DFT results

compound, symmetry, case, method, remark, result, measured
Cs2KLaCl6, Fm-3m, -, PET-OMat-S (machine-learned potential), -, ΔHf -2.35 eV/atom, -
MgCdZnO3, P3m1, "-1.5% (0001) biaxial strain, out-of-plane dimension fixed", PBEsol+U, -, strain-induced change in total energy 6.317 meV/atom; average in-plane stress (tensile positive) -4.035 GPa, -
LaNi2P2, I4/mmm, -, WC, -, atomic volume 15.1 Å³/atom, volume 15.47 Å³/atom (diffraction)
NiSi2, Fm-3m, +2% strain applied along the [110] axis, vdW-DF2, -, density of states within about 0.2 eV of the Fermi energy 0.332 states/eV per atom; average electron speed at the Fermi level 7.226 10⁵ m/s; strain-induced change in total energy 1.733 meV/atom; axial stress under uniaxial loading (tensile positive) 2.018 GPa, -
SrRuTeO6, P312, -1.6% strain applied along the [0001] axis, GGA-PBEsol, without LO-TO splitting, highest-frequency Γ mode without LO–TO splitting 663 1/cm, -
InGa3Te2Se2, R3m, +0.5% isotropic strain within the (0001) plane, PET-OMat-S+D3(BJ) (machine-learned potential), without LO-TO splitting, highest-frequency Γ mode without LO–TO splitting 278 1/cm, -
Mo2VC, P63/mmc, -, PBEsol+DMFT, -, maximum PM-phase persistent d-shell moment 0.611 μB; max. d-shell μ_inst 2.018 μB; quasiparticle mass enhancement 1.420, -
Fe2Ga, I4/mcm, -, SOGGA, -, density of states within about 0.2 eV of the Fermi energy 0.694 states/eV per atom; near-EF spin polarization -45.66 %; maximum local spin moment 2.344 μB, -
Ga3Al3TeSe2S3, P31m, -1% isotropic strain within the (0001) plane, HSE06+D3(BJ), -, calculated minimum vertical band gap 2.190 eV; strain-induced change in total energy 1.901 meV/atom; average in-plane stress (tensile positive) -1.331 GPa, -
Cd4Hg2S3TeSe2, Cm, -1.2% isotropic strain within the (001) plane, HSE06 hybrid DFT, -, calculated minimum vertical band gap 0.684 eV, -
Ge3C, P-3m1, -, r2SCAN meta-GGA, -, lowest zone-center optical phonon frequency (negative if imaginary) 50.45 1/cm, -
HfSb2, I4/mcm, -, MACE-MPA-0 (machine-learned potential), -, lowest zone-center optical phonon frequency (negative if imaginary) 57.01 1/cm, -
2H-SnS2, P-3m1, -, DD-RSH-CAM, -, calculated band gap 2.52 eV, band gap 2.1 eV (berndtite)
RbCd4P2As, R-3m, +0.5% isotropic strain within the (0001) plane, BEEF-vdW, -, strain-induced change in total energy 0.213 meV/atom; average in-plane stress (tensile positive) 0.436 GPa, -
MgInNO, Pmc2_1, -, r2SCAN meta-GGA, -, CBM effective mass 0.18 mₑ, -
Ti3Mo2Zn, Cmmm, -, MACE-MPA-0 (machine-learned potential), -, Hill shear modulus 54.31 GPa; Young's modulus (Voigt–Reuss–Hill average) 142.8 GPa; Poisson's ratio (Voigt–Reuss–Hill average) 0.314; aggregate compressional wave velocity VP 5.336 km/s; polycrystalline transverse sound velocity 2.778 km/s; θD from elastic constants 369.1 K, -